{"formula": "Mn₂Co₂N", "sg": "P4/mmm, tetragonal", "case": "under biaxial strain of +1% in the (110) plane", "xc": "WC", "DOS within ~0.2 eV of E_F [states/eV per atom]": 1.308, "electron spin polarization in an energy window around E_F [%]": 2.60, "highest spin moment of any atom [μB]": 1.787}
{"formula": "In₂GaAs₂Sb", "sg": "P3m1, trigonal", "case": "applied [11̄00]–[0001] shear of +1.8%", "xc": "LDA", "DOS within ~0.2 eV of E_F [states/eV per atom]": 0.070}
{"formula": "SrTiO₃", "sg": "R3m, rhombohedral", "xc": "GW (G0W0 from PBE)", "theoretical direct gap E_g,dir [eV]": 4.144, "observed": "SrTiO3 (perovskite, Pm-3m): smallest direct gap = 3.75 eV (ellipsometry)"}
{"formula": "AlBNP", "sg": "P6̄m2, hexagonal", "case": "uniaxially strained by +1% along [112̄0]", "xc": "PBE+D3(BJ)", "theoretical VBM–CBM gap [eV]": 0.15}
{"formula": "Ca₂NH", "sg": "P3̄m1, trigonal", "xc": "GW (G0W0 from PBEsol)", "theoretical VBM–CBM gap [eV]": 2.60}
{"formula": "PbGeMo₂Te₆", "sg": "R3, rhombohedral", "xc": "LDA (VWN)", "magnetic moment per atom [μB/atom]": 0.39}
{"formula": "Ag", "sg": "R3̄m, rhombohedral", "case": "external pressure of 4 GPa", "xc": "r2SCAN", "DOS within ~0.2 eV of E_F [states/eV per atom]": 0.265, "mean magnitude of the group velocity on the Fermi surface [10⁵ m/s]": 13.66}
{"formula": "Al8C3Ge3", "sg": "C2/m", "xc": "PET-OMat-S (machine-learned potential)", "bulk modulus K [GPa]": 87}
{"formula": "ZnSnN₂", "sg": "R3m, rhombohedral", "case": "under biaxial strain of +1% in the (0001) plane", "xc": "r2SCAN+rVV10", "V/N [Å^3/atom]": 13.7}
{"formula": "BaPbHf₂O₆", "sg": "I4̄2m, tetragonal", "xc": "HSE06@PBE", "theoretical direct gap E_g,dir [eV]": 4.777}
{"formula": "Ge3Sn", "sg": "Cm", "xc": "PBEsol", "D_calc [g cm⁻³]": 5.433, "mean NN distance [Å]": 2.518, "a [Å]": 18.22, "lattice constant b [Å]": 4.168, "lattice parameter c [Å]": 8.346, "conventional unit-cell parameter β [degrees]": 103.2}
{"formula": "ZrReS₃Te", "sg": "P3m1, trigonal", "xc": "PBE+D3(BJ)", "DOS within ~0.2 eV of E_F [states/eV per atom]": 0.883}
{"formula": "CaMnSO₂", "sg": "P4/mmm, tetragonal", "case": "external pressure of 4 GPa", "xc": "LDA", "a [Å]": 3.680, "lattice parameter c [Å]": 4.568, "D_calc [g cm⁻³]": 4.270, "mean NN distance [Å]": 2.081, "minimum first-shell distance around Mn [Å]": 1.840, "longest Mn–neighbour distance in the first coordination sphere [Å]": 1.840}
{"formula": "InS", "sg": "Fm3̄m, cubic", "xc": "PET-OMAD-S (machine-learned potential)", "remark": "doubtful: it includes the strain energy of another functional's geometry", "energy relative to the P63/mmc phase [meV/atom]": 63.58}
{"formula": "PtSe2", "case": "sheet, +4% uniaxial strain in its plane, at right angles to a shortest lattice vector", "xc": "HSE06@PBE", "theoretical VBM–CBM gap [eV]": 1.69}
{"formula": "OsFeNi₆", "sg": "C2/m, monoclinic", "case": "under biaxial strain of -1.5% in the (001) plane", "xc": "PBE", "longest Os–neighbour distance in the first coordination sphere [Å]": 2.560, "lattice strain Δd/d_0 of the (001) planes [%]": 1.464}